orthorhombic Al₂GaInAu₄S₈ [Amm2] by HSE06 → onset of strong absorption (10 per μm) 2.998 eV, reflectance at 589 nm 20.78 %, refractive index at 589 nm 2.668, extinction coefficient at 589 nm 0.126, refractive index at 193 nm 2.629, extinction coefficient at 193 nm 1.249
Co2MnGa [Pm-3m] by SOGGA (remark: doubtful: the result may owe much to the strain of another method's geometry) → density of states within about 0.4 eV of the Fermi level 0.833 states/eV per atom
rhombohedral Ga₃Ra₂BaSi₃H₃ [R3] by PBEsol → mean electron mass 0.24 electron masses
rhombohedral CdPb₄S₂Se₃ [R3̄m] by r2SCAN → hole mass (harmonic mean over directions) 0.227 m_e, shear modulus (Hill average) 24.15 GPa, Young's modulus (Hill average) 63.53 GPa, elastic constant C11 85.82 GPa, elastic constant C12 43.16 GPa
trigonal Pb₃P₂Se₆ [P3̄], +2% strain applied along the [11̄00] axis by r2SCAN → hole mass (harmonic mean over directions) 0.323 m_e, energy relative to the unstrained cell 0.826 meV/atom, uniaxial stress, positive in tension 0.479 GPa
monoclinic TaPCl [Cm], +1% (001) biaxial strain by r2SCAN+D3(BJ) → longest distance from Ta to its first shell of neighbours 2.692 Å, strain normal to the (001) plane -0.889 %
tetragonal Ni₁₂Co₃Mn [P4/mmm] by BEEF-vdW (remark: doubtful: it includes the strain energy of another functional's geometry) → energy of formation 0.00 eV per atom
Li2YbYF8 [I-4] by HSE06 (remark: 4f levels left out) → theoretical smallest direct gap 10.34 eV
orthorhombic Li₂SiS₃ [Cmc2₁] by r2SCAN → theoretical smallest direct gap 3.708 eV
orthorhombic Bi₃CoMn [Cmmm], using the MnRhBi₃ cell parameters by r2SCAN → density of states within about 0.2 eV of the Fermi level 0.523 states/eV per atom, spin polarisation near the Fermi level -22.25 %, largest spin moment on one atom 4.126 μB
tetragonal Mo₃V₅ [P4/mmm], +2.4% axial strain along [001] at fixed cross-section by PBEsol → density of states within about 0.2 eV of the Fermi level 1.068 states/eV per atom, energy relative to the unstrained cell 8.192 meV/atom, uniaxial stress, positive in tension 7.940 GPa
rhombohedral Ag₃KS₂ [R3̄m] by HSE06 (remark: doubtful) → theoretical smallest direct gap 0.684 eV
orthorhombic W₅Ti₇ [Cmmm] by EAM (force field) → volume 16.8 Å³ per atom
orthorhombic Cd₂Zn₂S₂SeTe [Ama2] by Stillinger-Weber (force field) → shear modulus (Hill average) 33.24 GPa, Young's modulus (Hill average) 85.70 GPa, highest zone-centre vibration of the computed cell 417.6 cm⁻¹, energy relative to the C2 order 10.57 meV/atom, Poisson's ratio (Hill average) 0.289, longitudinal speed of sound in a polycrystal 4.653 km/s
triclinic SnInCuTeSe₃ [P1], +2.4% strain applied along the [010] axis by LDA → theoretical band gap 0.29 eV
monoclinic Zn₃LiKO₄ [Cm], +1.5% (001) biaxial strain by r2SCANh → theoretical smallest direct gap 3.021 eV
trigonal Al₂TeO₆ [P3̄1m], +3% (112̄0) biaxial strain by HLE16 → mean electron mass 0.31 electron masses
orthorhombic ordered W₀.₅Mo₀.₅Se₂ [Cmm2] by HSE06 → theoretical band gap 1.51 eV [measured: W0.5Mo0.5Se2 (monolayer, P63/mmc): optical gap 1.65 eV (monolayer, 12 K, photoluminescence)]
cubic TlBiF₆ [Fm3̄m], -1.2% strain applied along the [001] axis by GLLB-SC (remark: doubtful: the differences between the cells may be largely numerical noise or rounding) → hole mass (harmonic mean over directions) 0.867 m_e
orthorhombic Al₂SnCo [Cmcm], using the CoGaAl₂ cell parameters by r2SCAN+rVV10 → density of states within about 0.2 eV of the Fermi level 0.391 states/eV per atom
triclinic C₁₂H₁₀N₂Te₂ [P1] by HSE06+D3 → theoretical band gap 2.52 eV
hexagonal Zn₅Sm [P6/mmm] by PBEsol → energy of formation -0.27 eV per atom
triclinic Ni₄Pt₇ [P1̄] by PET-OMat-S (machine-learned potential) → bulk modulus 219 GPa
orthorhombic CH₂ClI [Pna2₁] by rVV10 (remark: without LO-TO splitting) → top optical phonon 3121 cm⁻¹
orthorhombic V₃GeO₈ [Immm] by r2SCAN-L → density of states within about 0.4 eV of the Fermi level 0.343 states/eV per atom, spin polarisation near the Fermi level 98.73 %, largest spin moment on one atom 1.120 μB
rhombohedral SbBS [R3̄m] by rVV10 → volume 18.3 Å³ per atom
orthorhombic Bi₂Zr₃As [Cmcm] by r2SCAN+SOC (remark: doubtful: it includes the strain energy of another functional's geometry) → energy of formation -0.70 eV per atom
cubic VTlAgF₆ [F4̄3m], -3% (111) biaxial strain by r2SCAN → lattice constant a 8.488 Å, density 5.206 g/cm³, mean distance to the nearest neighbour 2.033 Å, shortest distance from V to its first shell of neighbours 1.847 Å, longest distance from V to its first shell of neighbours 1.862 Å, strain normal to the (111) plane 5.004 %
rhombohedral Mg₂AsBiO₆ [R3], using the Mg₂ScBiO₆ cell parameters by r2SCAN → bulk modulus 137 GPa
orthorhombic Al₅CuFeLa [Imm2] by r2SCAN → density of states within about 0.2 eV of the Fermi level 0.473 states/eV per atom
tetragonal Co₄TiZrSc₂ [P4/mmm], +1.2% (100) biaxial strain by r2SCAN (remark: doubtful) → net moment 0.28 μB per atom
monoclinic Ni₂Sr₂As₂N [C2/m], +2% strain applied along the [001] axis by HISS → theoretical band gap 0.00 eV